Calculated properties

[an estimate of Ce³⁺'s light (r²SCAN+U ΔSCF and a learned potential's force constants, scaled to measurement)] AlLaCaO4 in Pnma: estimated energy of Ce³⁺'s 5d-4f emission = 2.75 eV
[an estimate of Ce³⁺'s light (r²SCAN+U ΔSCF and a learned potential's force constants, scaled to measurement)] YRbCs2H6 in Fm-3m: estimated energy of Ce³⁺'s 5d-4f emission = 1.86 eV